DFT results

formula & symmetry & method & remark & formation energy from the elements [eV atom⁻¹] & experiment \\
\hline
orthorhombic NbHf₇Si₈ & Pmmm & DFT-PBE & doubtful: it includes the strain energy of another functional's geometry & -0.45 & - \\
orthorhombic HfTi₂VSi₄ & Pmm2 & DFT-r2SCAN & - & -0.44 & - \\
tetragonal ordered Hf₀.₅Zr₀.₅O₂ & P-4m2 & DFT-r2SCAN & - & -3.83 & - \\
hexagonal zinc(II) sulfide & P6₃/mmc & DFT-r2SCAN & - & -0.66 & ZnS (phase not stated): formation enthalpy -206 kJ/mol, or -1.068 eV/atom (298 K) \\
orthorhombic Hf₃NbO₈ & Pmm2 & DFT-PBEsol & - & -3.22 & - \\
orthorhombic La₃Mo₂N₃O₄ & Immm & DFT-PBE & - & -2.04 & - \\
orthorhombic ordered Zr₀.₂₅Hf₀.₇₅O₂ & C222 & DFT-PBE & doubtful: it includes the strain energy of another functional's geometry & -3.54 & - \\
cubic TaAl₂ & Fm-3m & DFT-PBEsol & - & 0.60 & - \\
monoclinic CoNi₄Si₁₀ & C2/m & DFT-PBEsol & - & -0.50 & - \\
trigonal ordered Zr₀.₅Hf₀.₅Se₂ & P-3m1 & PET-MAD-S 1.6 (machine-learned potential) & doubtful: it includes the strain energy of another functional's geometry & -1.54 & - \\
hexagonal ZnSnSeTe & P-6m2 & r2SCAN+rVV10 & doubtful: it includes the strain energy of another functional's geometry & -0.22 & - \\
monoclinic Li₂H₂OSe & Pm & DFT (LDA) & - & -1.21 & - \\
orthorhombic ordered Sn₀.₇₅Si₀.₂₅O₂ & Immm & DFT-r2SCAN & - & -2.06 & - \\
rhombohedral LiMnC₂O₆ & R32 & SCAN & doubtful: it includes the strain energy of another functional's geometry & -1.72 & - \\
SrCu2Ge2 & I4/mmm & DFT (LDA) & - & -0.42 & - \\
L12 SnPt₃ & - & r2SCAN+rVV10 & - & -0.43 & formation enthalpy -200 kJ/mol, or -0.52 eV per atom (give or take 0.022, at 298 K, by direct calorimetry) \\